Computed values

Cd5HgS3TeSe2 (Cm, No. 8), -1.6% equibiaxial strain in (001) by GGA-PBEsol -> cell volume per atom 27 Å^3/atom
Ca4BiS2Cl (I4/mmm) by PET-OMAD-S (machine-learned potential) -> cell volume per atom 26 Å^3/atom
Ti5Cr3 (P4/mmm, No. 123) by PET-OMat-S (machine-learned potential) -> cell volume per atom 15 Å^3/atom
Mg2AgAu3Hg10 (Cm) by GGA-PBEsol -> cell volume per atom 22 Å^3/atom
C10H8BCl2N2 (P-1, No. 2) by rVV10 -> cell volume per atom 11 Å^3/atom [measured: volume 11.18 Å³/atom (100 K, diffraction)]
Ti2WAl2 (C2/m, No. 12) by EAM (force field) (remark: doubtful: it relaxed to a cell whose proportions differ from the given one's by over 8%) -> cell volume per atom 18 Å^3/atom
RuH3 (Pm-3m, No. 221) by rMS-RPBEl -> cell volume per atom 6 Å^3/atom
C18H16O4S2 (P21/c) by rVV10 -> cell volume per atom 10 Å^3/atom [measured: volume 10.39 Å³/atom (293 K, diffraction)]